Within DFT (PBEsol), AgSSeY (Cmm2) (remark: doubtful) is found to have a static k value of 18.

Experimentally, Al0.2Ga0.8N (alloy, wurtzite, P63mc) has a band gap of 3.88 eV (film, 295 K, optical transmission). AlGa4N5 (R3m) was studied in HSE06 hybrid DFT, where its theoretical lowest direct bandgap equals 3.372 eV.